Computed values

At the HSE06 level, silicon incorporated on the bismuth sublattice (Si_Bi) in anti-Ruddlesden–Popper Bi2Ca4O (1 in 10) shows a computed largest energy gap near the Fermi level of 1.323 eV and a computed HOMO-LUMO gap of 0.000 eV.
Experiment gives Al2O5Si (Pnma) a band gap of 9.1 eV (single crystal, XPS valence edge plus core-level electron energy loss onset). According to r2SCAN+D4, sillimanite (Al2O5Si) has a computed largest energy gap near the Fermi level of 5.964 eV and a computed HOMO-LUMO gap of 5.964 eV.
According to HSE12, a neutral indium-on-gallium antisite defect (In_Ga) (site 2 of 4) in monoclinic AsGa2In2P3 in Pm (32-atom cell) has a computed largest energy gap near the Fermi level of 1.569 eV and a computed HOMO-LUMO gap of 1.569 eV.
At the r2SCAN level, aluminum incorporated on the cadmium sublattice (Al_Cd) (site 3 of 3) in tetragonal ordered Mg0.125Cd0.875Te in I-42m (1 in 14) shows a computed largest energy gap near the Fermi level of 1.297 eV and a computed HOMO-LUMO gap of 0.000 eV.
According to BEEF-vdW, monoclinic CuO7P2Zn in C2 has a computed largest energy gap near the Fermi level of 2.947 eV and a computed HOMO-LUMO gap of 0.413 eV.
According to HSE06, the neutral magnesium vacancy (V_Mg) in rhombohedral ordered Mg0.5Hg0.5S in R-3m (28-atom cell) has a computed largest energy gap near the Fermi level of 2.362 eV and a computed HOMO-LUMO gap of 0.000 eV.
Experiment gives BaTiO3 (P4mm) a band gap of 3.2 eV (undoped). At the PBEsol level, rhombohedral BaTiO3 in R3m shows a computed largest energy gap near the Fermi level of 2.317 eV and a computed HOMO-LUMO gap of 2.317 eV.
According to PBEsol, a neutral mercury-on-cadmium antisite defect (Hg_Cd) (site 1 of 4) in monoclinic Cd4HgMgS6 in Cm (36-atom cell) has a computed largest energy gap near the Fermi level of 0.969 eV and a computed HOMO-LUMO gap of 0.969 eV.
According to HSE06, thorium incorporated on the cerium sublattice (Th_Ce) in orthorhombic CeCsCuS3 in Cmcm (1 in 6) has a computed largest energy gap near the Fermi level of 1.935 eV and a computed HOMO-LUMO gap of 1.935 eV.
According to PBE0-1/3, Pb4S2SeTe in C2 has a computed largest energy gap near the Fermi level of 1.844 eV and a computed HOMO-LUMO gap of 1.844 eV.
At the HSE06 level, Te substituting for As (site 3 of 5) in In3Al3PAs5 in Pm (1 in 10) shows a computed largest energy gap near the Fermi level of 1.251 eV and a computed HOMO-LUMO gap of 0.000 eV.
At the HSE06+D3(BJ) level, lanthanum incorporated on the zirconium sublattice (La_Zr) in orthorhombic Se4SnZr in Cmc21 (1 in 6) shows a computed largest energy gap near the Fermi level of 0.968 eV and a computed HOMO-LUMO gap of 0.000 eV.
According to HSE06, titanium incorporated on the scandium sublattice (Ti_Sc) in pyrochlore Mn2O7Sc2 (1 in 8) has a computed largest energy gap near the Fermi level of 2.204 eV, a computed HOMO-LUMO gap of 0.000 eV, a total magnetization of the cell of 25 μB and a largest atomic spin magnetic moment of 3.273 μB.
At the DD-RSH-CAM level, a neutral Fr interstitial in FrY2F7 in Cmmm (30-atom cell) shows a computed largest energy gap near the Fermi level of 9.945 eV, a computed HOMO-LUMO gap of 0.217 eV, a total magnetization of the cell of 1 μB and a largest atomic spin magnetic moment of 0.072 μB.
At the DD-RSH-CAM level, As substituting for P in SrGeP2O8 in C2/c (1 in 8) shows a computed largest energy gap near the Fermi level of 8.944 eV and a computed HOMO-LUMO gap of 8.944 eV.
At the r2SCAN+rVV10 level, a sheet of MnS2 shows a computed largest energy gap near the Fermi level of 0.554 eV and a computed HOMO-LUMO gap of 0.554 eV.